Calculated properties

When Sc4IrAg (F-43m, no. 216) is calculated with DFT-r2SCAN, the calculated bandgap energy is 0.00 eV.

We ran r2SCAN+rVV10 on C16H12Ag2N8 (P-1, no. 2) and found that its calculated bandgap energy is 2.71 eV.

When Ni2NbGa (P63/mmc) is calculated with DFT-r2SCAN, the calculated bandgap energy is 0.00 eV. As measured, Ni2NbGa (Fm-3m) has a band gap of 0 eV (a metal, no gap).

When K2SnS4 (C2/m, no. 12) is calculated with DFT-HSE06, the calculated bandgap energy is 2.75 eV.

We ran DFT-HSE06 on Ba2AgTaO6 (Fm-3m, no. 225) and found that its calculated bandgap energy is 1.69 eV.

We ran DFT-HSE06 on Ba2YUO6 (I4/m, no. 87) and found that its calculated bandgap energy is 3.92 eV.

When La2Zn3Ga5 (P-4m2, no. 115) is calculated with DFT-r2SCAN, the calculated bandgap energy is 0.00 eV.

When PdGaSb (F-43m, no. 216) is calculated with DFT-HSE06, the calculated bandgap energy is 0.00 eV.

We ran DFT-HSE06 on NbVO4 (C2/c, no. 15) and found that its calculated bandgap energy is 2.19 eV.

When BaMnUO6 (P312) is calculated with r2SCAN+U, the calculated bandgap energy is 2.38 eV.

When Li2WSiN4 (I-4, no. 82) is calculated with DFT-HSE06, the calculated bandgap energy is 3.77 eV.

When Li4BeN2 (R-3m, no. 166) is calculated with DFT-HSE06, the calculated bandgap energy is 3.04 eV.

When SrPt2SnSb (P4/nmm, no. 129) is calculated with DFT-r2SCAN, the calculated bandgap energy is 0.00 eV.

We ran DFT-HSE06 on Rb2YScTe4 (P2/m, no. 10) and found that its calculated bandgap energy is 1.76 eV.

We ran DFT-HSE06 on MgV3O(PO4)3 (P21/m, no. 11) and found that its calculated bandgap energy is 2.47 eV.

We ran DFT-HSE06 on Cu2CdMnS4 (I-42m, no. 121) and found that its calculated bandgap energy is 0.00 eV.

We ran DFT-HSE06 on InTaF6 (Fm-3m, no. 225) and found that its calculated bandgap energy is 4.89 eV.

We ran DFT-HSE06 on C8H6CuN8 (C2/c) and found that its calculated bandgap energy is 3.71 eV.

We ran DFT-HSE06 on TbCuS2 (P21/c, no. 14) (remark: 4f levels left out) and found that its calculated bandgap energy is 2.18 eV.

We ran DFT-HSE06 on Cs2NiPu3O12 (R-3m, no. 166) and found that its calculated bandgap energy is 2.15 eV.

We ran DFT-HSE06 on YbCdSn (P-62m, no. 189) and found that its calculated bandgap energy is 0.00 eV. Experiment gives YbCdSn (P-62m) a band gap of 0 eV (a metal, no gap).

When Cr4TiSe8 (P-3m1) is calculated with DFT-HSE06, the calculated bandgap energy is 0.00 eV.

When Nb2Te3 (C2/m) is calculated with DFT-HSE06, the calculated bandgap energy is 0.00 eV.

When CsBi(SeO4)2 (R-3, no. 148) is calculated with DFT-HSE06, the calculated bandgap energy is 4.83 eV.

When Ba5PdAu2O (Cmc21, no. 36) is calculated with DFT-HSE06, the calculated bandgap energy is 0.00 eV.

We ran DFT-r2SCAN on CsPN2 (C2/c) and found that its calculated bandgap energy is 3.99 eV.

When ZrTeSe (P3m1) is calculated with DFT-HSE06, the calculated bandgap energy is 0.17 eV.

When Mg4Se3S (Pm-3m, no. 221) is calculated with DFT-HSE06, the calculated bandgap energy is 2.80 eV.

We ran DFT-HSE06 on C16H14Cl3N3O (P-1, no. 2) and found that its calculated bandgap energy is 2.91 eV.

When Li8As2Po (Immm) is calculated with DFT-HSE06, the calculated bandgap energy is 1.66 eV.

We ran DFT-HSE06 on Rb2NaCrO4 (P21, no. 4) and found that its calculated bandgap energy is 2.46 eV.

We ran DFT-r2SCAN on Zr4CoAg (P4/mcc, no. 124) and found that its calculated bandgap energy is 0.00 eV.